[PBEsol] CO4Sn in P321: energy of formation = -0.81 eV per atom
[PBEsol] AlAsIn2P2 in Imm2, -3% [010] uniaxial strain, lateral dimensions fixed: hole mass (harmonic mean over directions) = 0.194 m_e, energy relative to the unstrained cell = 8.797 meV/atom, uniaxial stress, positive in tension = -3.884 GPa
[PBE+D3] ordered As2S1.5Se1.5, freestanding sheet, biaxial strain ε_∥ = +1% (remark: doubtful): electron affinity = 4.46 eV
[PBE] CN2VW2 in Cm, -1.5% equibiaxial strain in (010): volume = 9.6 Å³ per atom
[PBE] Ge3Si2Zr in I-4m2: volume = 24.4 Å³ per atom
[GW (G0W0@PBE)] GaP in R-3m, +0.75% biaxial strain in the (0001) plane: computed smallest direct gap = 1.819 eV [experiment: unstrained GaP (zincblende, F-43m): smallest direct gap = 2.78 eV (300 K)]
[GLLB-SC] InGaN2 in Cm, +1.6% uniaxial strain along [100], other dimensions held: mean electron mass = 0.08 electron masses
[PBE] rocksalt scandium(III) nitride, +1% equibiaxial strain in (111): energy relative to the unstrained cell = 3.136 meV/atom, mean in-plane stress, positive in tension = 4.517 GPa
[HSE06@PBE] HfZrS2Se2, sheet (remark: doubtful): electron affinity = 4.73 eV
[r²SCAN] GePt2 in P63/mmc, external pressure of 20 GPa: density of states within about 0.2 eV of the Fermi level = 0.531 states/eV per atom
[PBEsol] O4SiZr in P21/c, external pressure of 3 GPa: volume = 9.9 Å³ per atom [experiment: O4SiZr (I41/amd) at ambient pressure: volume = 10.91 Å³/atom (diffraction)]
[PBE] Mn3Sc3Sn2 in P-6m2: density = 5.881 g/cm³, mean distance to the nearest neighbour = 2.930 Å, lattice constant a = 6.107 Å, lattice constant c = 4.696 Å, mean distance from the Sc site to its 12 nearest neighbours = 2.994 Å
[r²SCAN] ordered Cd0.5Zn0.5SnO3 in R3: computed smallest direct gap = 2.008 eV
[PBE+SOC] KBiTi2O6 in Fm-3m, at 2 GPa (remark: doubtful): hole mass (harmonic mean over directions) = 1.101 m_e
[MACE-MPA-0 (machine-learned potential)] ordered MnS0.5Te0.5 in P3m1: shear modulus (Hill average) = 21.68 GPa, Young's modulus (Hill average) = 53.44 GPa, Poisson's ratio (Hill average) = 0.232, longitudinal speed of sound in a polycrystal = 3.343 km/s, transverse speed of sound in a polycrystal = 1.974 km/s, elastic Debye temperature = 239.4 K
[LDA] ordered Ta0.5Nb0.5N in Imm2: volume = 10.5 Å³ per atom
[PBEsol] NbPtNi in Imm2: energy of formation = -0.52 eV per atom
[WC] CaF2-type cobalt disilicide, -0.8% equibiaxial strain in (001): density of states within about 0.2 eV of the Fermi level = 0.338 states/eV per atom, mean Fermi velocity = 7.531 10⁵ m/s
[HSE06+D3(BJ)] Br3CsV in P63/mmc, +4.5% equibiaxial strain in (10-10) (remark: not the ground state): computed band gap = 3.48 eV
[MEAM (force field)] L12 FePd3 in Pm-3m, +2.4% equibiaxial strain in (001): energy relative to the unstrained cell = 6.738 meV/atom, mean in-plane stress, positive in tension = 2.996 GPa
[PBEsol] AlIn5Sb6 in Cm (remark: doubtful: it includes the strain energy of another functional's geometry): energy of formation = -0.07 eV per atom
[PBEsol] lead metastannate (PbSnO3) in Pm-3m, in the PbTiO3 lattice: bulk modulus = 272 GPa
[HSE06@PBE] ordered Ge0.25Si0.75O2 in P-4m2, external pressure of 9 GPa: computed band gap = 6.95 eV
[PET-OMat-S (machine-learned potential)] BiMg3 in Pm-3m: shear modulus (Hill average) = 7.66 GPa, Young's modulus (Hill average) = 21.44 GPa, elastic constant C11 = 50.99 GPa, elastic constant C12 = 28.03 GPa, elastic constant C44 = 5.81 GPa, Poisson's ratio (Hill average) = 0.400